DFT results

| Compound | Symmetry | Case | Functional | Remark | Result | expt. |
|---|---|---|---|---|---|---|
| Li2Zn | Cmcm, No. 63 | - | r²SCAN | - | mean density of states in a window of roughly ±0.2 eV centred on EF 0.373 states/eV per atom | - |
| Hf2NbCN2 | I4/mmm, No. 139 | - | r²SCAN | - | product of resistivity and electron mean free path along the c direction 31.43 10⁻¹⁶ Ω m² | - |
| ordered Sn0.4Ge0.6Se0.2Te0.8 | R3m, No. 160 | - | r²SCAN | - | hole effective mass (harmonic mean over directions) 0.367 mₑ | - |
| ordered SnS0.8Te0.2 | R-3m, No. 166 | using the Pb5S4Te cell parameters | PET-OMat-S (machine-learned potential) | without LO-TO splitting | highest Γ-point phonon frequency 198 cm⁻¹ | - |
| Sc3Ir3Rh3AlGa2 | Imm2, No. 44 | - | MACE-MPA-0 (machine-learned potential) | - | G_VRH 77.07 GPa; isotropic Young's modulus in the Voigt–Reuss–Hill (VRH) scheme 203.7 GPa; highest phonon frequency at q = 0 for the cell used in the calculation 317.9 cm⁻¹; mixing energy relative to ScIrRhGa and ScIrRhAl in the F-43m structure -1.119 meV/atom; Poisson's ratio (Voigt–Reuss–Hill average) 0.321; longitudinal sound velocity vl (polycrystalline) 5.208 km s⁻¹ | - |
| Ca4AsSbO | I4mm, No. 107 | - | MS2 | doubtful: it includes the strain energy of another functional's geometry | enthalpy of formation -1.7 eV per atom | - |
| YWF6 | Fm-3m, No. 225 | - | SevenNet-0 (machine-learned potential) | - | G_VRH 25.40 GPa; isotropic Young's modulus in the Voigt–Reuss–Hill (VRH) scheme 69.28 GPa; elastic stiffness constant C11 201.8 GPa; elastic stiffness constant C12 26.07 GPa; elastic stiffness constant C44 7.18 GPa; Poisson's ratio (Voigt–Reuss–Hill average) 0.364 | - |
| K2PdS2 | Cmc21, No. 36 | - | AM05 | - | atomic volume 25 Å³ per atom | - |
| Mg2La2CuAgP4 | Cm | - | HSE | - | calculated minimum direct energy gap 1.127 eV | - |
| ordered BeTe0.75Se0.25 | Amm2, No. 38 | +1% biaxial strain parallel to (010) | PET-MAD-S 1.6+D3(BJ) (machine-learned potential) | - | atomic volume 22 Å³ per atom | - |
| Rh3Pd3Zn3InGa2 | Cmm2 | at 8 GPa | r²SCAN | - | lowest q = 0 optical phonon frequency ν_opt (minus sign if imaginary) 67.42 cm⁻¹ | - |
| ScCuO2 | P-421m, No. 113 | - | r²SCAN+D3(BJ) | - | calculated electronic band gap 1.1 eV | ScCuO2 (phase not stated): optical gap = 3.3 eV |
| Ba4HfGe3O12 | P4/mmm, No. 123 | - | G0W0+BSE | - | refractive index at 589 nm including excitonic effects 2.113 | - |
| ordered LaRu2Si1.5Ge0.5N | Amm2, No. 38 | - | r²SCAN | - | atomic volume 16 Å³ per atom | - |
| Ag2CuSbS4 | I-42m | - | r²SCAN+SOC | doubtful: it includes the strain energy of another functional's geometry | enthalpy of formation -0.2 eV per atom | - |
| NaYRuH6 | F-43m | -0.8% biaxial strain in the (111) plane | PET-OMAD-S (machine-learned potential) | - | atomic volume 9 Å³ per atom | - |
| MnAl | P4/mmm | at 5 GPa | BEEF-vdW | - | mean density of states in a window of roughly ±0.2 eV centred on EF 0.974 states/eV per atom; mean Fermi speed 2.697 10⁵ m/s; spin polarisation near the Fermi level -80.78 %; largest atomic spin magnetic moment 1.863 μ_B | MnAl (τ, P4/mmm) at ambient pressure: ordered moment = 1.94 μB (for Mn) |
| CdSiN2 | I-42d, No. 122 | +2.4% biaxial (001) strain at constant perpendicular cell length | SOGGA | - | static εr 13 | - |
| MgSiO3 | R32, No. 155 | - | MS0 | - | effective mass of electrons 0.38 mₑ | - |
| Y4CSeS2 | P2/m, No. 10 | - | HSE | - | mean density of states in a window of roughly ±0.2 eV centred on EF 0.235 states/eV per atom | - |
| Ti5MoCo4 | P4/mmm, No. 123 | - | MACE-MPA-0 (machine-learned potential) | without LO-TO splitting | highest Γ-point phonon frequency 313 cm⁻¹ | - |
| ordered LaTa0.5Nb1.5Ir2 | C222, No. 21 | - | MACE-MPA-0 (machine-learned potential) | - | transverse acoustic velocity vT in polycrystalline form 1.963 km s⁻¹; elastic Debye temperature θD 236.7 K | - |
| VIr | I41/amd, No. 141 | using the TaIr cell parameters | HSE | - | calculated electronic band gap 0.0 eV | - |
| SrFeCoP2 | I-4m2, No. 119 | - | r²SCAN | - | mean density of states in a window of roughly ±0.2 eV centred on EF 0.366 states/eV per atom; G_VRH 65.13 GPa; isotropic Young's modulus in the Voigt–Reuss–Hill (VRH) scheme 161.4 GPa; elastic stiffness constant C11 244.8 GPa; elastic stiffness constant C12 64.84 GPa; elastic stiffness constant C13 58.98 GPa | - |
| KLaS2 | R-3m, No. 166 | under uniaxial strain of -3% in the [1-100] direction | HSE | - | calculated electronic band gap 3.4 eV | KLaS2 (R-3m): optical gap = 3.82 eV (at room temperature, from the photoluminescence excitation spectrum, on a lightly Eu-doped single crystal) |
| AgSbSn | Amm2, No. 38 | - | HSE | - | mean density of states in a window of roughly ±0.2 eV centred on EF 0.290 states/eV per atom; mean Fermi speed 11.09 10⁵ m/s | - |
| Ni3S | Cmcm, No. 63 | +4.5% biaxial strain parallel to (001) | r²SCAN+rVV10 | - | mean density of states in a window of roughly ±0.2 eV centred on EF 1.076 states/eV per atom; elastic strain energy 27.76 meV/atom; mean biaxial stress (tension positive) 8.420 GPa | - |
| Na2InSbIBr5 | P1, No. 1 | - | r²SCAN | - | lattice constant a 7.494 Å; unit-cell edge length b 7.546 Å; lattice parameter c 8.135 Å; theoretical density 3.870 g/cm^3; avg. NN distance rNN 2.906 Å | - |
| ordered Cd0.2Hg0.8S0.4Se0.6 | R3m, No. 160 | - | GGA-PBEsol | - | G_VRH 14.80 GPa; isotropic Young's modulus in the Voigt–Reuss–Hill (VRH) scheme 40.73 GPa; elastic stiffness constant C11 79.56 GPa; elastic stiffness constant C12 44.15 GPa; elastic stiffness constant C13 39.50 GPa; elastic stiffness constant C33 85.86 GPa | - |
| Zr2PtNiGe2 | R3m, No. 160 | - | TPSS | - | atomic volume 18 Å³ per atom | - |
| PbO2 | C2/m | - | SevenNet-0 (machine-learned potential) | - | lowest q = 0 optical phonon frequency ν_opt (minus sign if imaginary) 66.26 cm⁻¹ | - |
| Ga2TaSbO8 | Cmmm, No. 65 | - | r²SCAN | - | enthalpy of formation -2.2 eV per atom | - |